Calculated properties

LDA against the same structure predicts that tetragonal Al2Tc (I4/mmm) (compare: structure) has a relative energy ΔE_LDA with respect to the trial's reported lower-energy structure of 65 meV atom⁻¹.
r2SCAN+rVV10 predicts that trigonal F7GeLiMn (P3) has a D_calc of 4.00 g cm⁻³.
HSE06 gives orthorhombic CsI2In (Amm2) a theoretical minimum direct band gap of 3.46 eV.
HSEsol predicts that tetragonal AlCsTe2 (I-42d) has a net magnetization of 0.00 Bohr magnetons per atom.
r2SCAN predicts that Na3Co2AlO6 (P-3m1) has a volume of 9.3 Å^3/atom.
r2SCAN fit to orders, Monte Carlo predicts that Sr3V2H2O5 (Immm) has a Néel temperature from energy mapping of 251 K.
r2SCAN gives tetragonal RhTl5Y (P4/mmm) a D_calc of 11.63 g cm⁻³, a decomposition energy (negative if stable) of 72 meV atom⁻¹, a cohesion energy of 3.05 eV/atom and a total density of states (TDOS) at EF of 0.36 per eV per atom.
HSE06 predicts that BaY2ThO6 (P-3m1) has a theoretical minimum direct band gap of 4.74 eV.
PBEsol+DMFT at 600 K with a fixed double counting, paramagnetic gives hexagonal CoPTh (P63/mmc) (double counting: fixed, kelvin: 600) a paramagnetic DMFT band gap of 0.0 eV, a correlation-induced mass enhancement calculated with DMFT of 1.2, a coefficient of the T-linear electronic heat capacity per formula unit in DMFT of 6.7 mJ/(mol K²), a maximum single-axis long-lived local moment of the paramagnetic phase from DMFT of 0.1 μB and a highest DMFT-calculated instantaneous local moment along the quantization axis of 1.41 μB.
r2SCAN gives rhombohedral AlB2Be (R3m) a formation energy per atom of 0.07 eV/atom.
r2SCAN predicts that tetragonal B4P4W9 (P-4m2) (no spin) has a volume of 12.6 Å^3/atom.
r2SCAN gives cubic Fe4LuSc (F-43m) a formation energy per atom of -0.11 eV/atom.
r2SCAN+rVV10 gives KLi4Br5 (P21) a volume of 26.6 Å^3/atom.
When O4TaY (C2/c) is measured, the band gap is 5.0 eV (transmittance). When O4TaY (M' monoclinic, P2/c) is measured, the density is 7.55 g/cm³ (lightly doped phosphor). HSE06 predicts that M'-type O4TaY has a theoretical minimum direct band gap of 6.15 eV and a D_calc of 7.53 g cm⁻³.
r2SCAN gives Cs4PbO4 (Cmcm) a first-step weight loss due to O2 release of 2.0 %.
r2SCAN predicts that orthorhombic CoMnPt (Imm2) (remark: the magnetic order is undecided) has a maximum atomic magnetic moment μ_max of 3.76 μB, a net magnetization of 0.00 T, an abs((N_↑ − N_↓)/(N_↑ + N_↓)) at EF of 0.0 % and a FM stabilisation energy against the most favourable competing order of -2 meV per magnetic atom.
Experimentally, KNO3 (Pnma) has a formation enthalpy of -492.5 kJ/mol (298 K). PBE predicts that alpha-KNO3 (Pnma) has a formation energy per atom of -1.00 eV/atom.
r2SCAN predicts that cubic CoNi4Zr (F-43m) has a D_calc of 8.61 g cm⁻³, a decomposition energy (negative if stable) of 28 meV atom⁻¹, a cohesion energy of 5.12 eV/atom and a total density of states (TDOS) at EF of 0.62 per eV per atom.
r2SCAN predicts that orthorhombic BeCu4Ti (Cmc21) has a theoretical bandgap of 0.00 eV.
When NY (Fm-3m) is measured, the smallest direct gap is 1.45 eV (powder, optical absorption edge). HSE06 predicts that rock-salt NY (Fm-3m) has a theoretical minimum direct band gap of 1.56 eV.
Experimentally, Fe2MnO4 (Fd-3m) has a band gap of 1.5 eV (nanostructure, 6 nm, diffuse reflectance). r2SCAN+U predicts that orthorhombic Fe2MnO4 (Imma) has a theoretical bandgap of 0.67 eV.
r2SCAN predicts that hexagonal AsCuLi6S2 (P63/mmc) has a formation energy per atom of -1.13 eV/atom.
r2SCAN predicts that cubic Al4GdLa (F-43m) has a theoretical bandgap of 0.00 eV.
r2SCAN+U predicts that YCr2O6 (P-31m) (element: Li) has a mean binding energy of lithium in the interstices of 3.24 eV/atom, an average Li intercalation voltage of 3.24 V, a ΔV/V0 on Li insertion of 3.2 %, an inserted Li per f.u. of 1 and a decomposition energy after filling with lithium (negative if stable) of 120 meV atom⁻¹.